Simulation summary

orthorhombic Hg2Zn3S4Se (Imm2) | Stillinger-Weber (force field) (remark: without LO-TO splitting) | maximum zone-center phonon frequency (no LO-TO splitting) 446 cm-1
monoclinic Nb3Mo4 (C2/m) | PET-MAD-S 1.6 (machine-learned potential) (remark: without LO-TO splitting) | maximum zone-center phonon frequency (no LO-TO splitting) 211 cm-1
monoclinic CuInSSe (Cc) | MACE-MPA-0+D3(BJ) (machine-learned potential) (remark: without LO-TO splitting) | maximum zone-center phonon frequency (no LO-TO splitting) 306 cm-1
BiSbSe2Te (C2/m) | SevenNet-0+D3(BJ) (machine-learned potential) (remark: without LO-TO splitting) | maximum zone-center phonon frequency (no LO-TO splitting) 174 cm-1; vs expt.: BiSbSe2Te (alloy, R-3m): highest zone-centre phonon 186.6 cm⁻¹ (5 K, Raman)
rhombohedral Mg4InSb (R-3m) | MACE-MPA-0 (machine-learned potential) (remark: without LO-TO splitting) | maximum zone-center phonon frequency (no LO-TO splitting) 213 cm-1
orthorhombic Ti3CN2 (Immm) | PET-OMat-S (machine-learned potential) (remark: without LO-TO splitting) | maximum zone-center phonon frequency (no LO-TO splitting) 650 cm-1
monoclinic Ti2Mo5 (C2/m) | MACE-MPA-0 (machine-learned potential) (remark: without LO-TO splitting) | maximum zone-center phonon frequency (no LO-TO splitting) 273 cm-1
orthorhombic HfZrTiN3 (Imm2) | PET-MAD-S 1.6 (machine-learned potential) (remark: without LO-TO splitting) | maximum zone-center phonon frequency (no LO-TO splitting) 549 cm-1
Ga2Al3As3Sb2 (Cm) | PET-OMAD-S (machine-learned potential) (remark: without LO-TO splitting) | maximum zone-center phonon frequency (no LO-TO splitting) 343 cm-1
trigonal CoNiCu (P3m1) | MACE-MPA-0 (machine-learned potential) (remark: without LO-TO splitting) | maximum zone-center phonon frequency (no LO-TO splitting) 245 cm-1
CoCuAl3 (P3m1) | MACE-MPA-0 (machine-learned potential) (remark: without LO-TO splitting) | maximum zone-center phonon frequency (no LO-TO splitting) 359 cm-1
Pb5S4Te (R-3m) | DFT (PBE) (remark: without LO-TO splitting) | maximum zone-center phonon frequency (no LO-TO splitting) 220 cm-1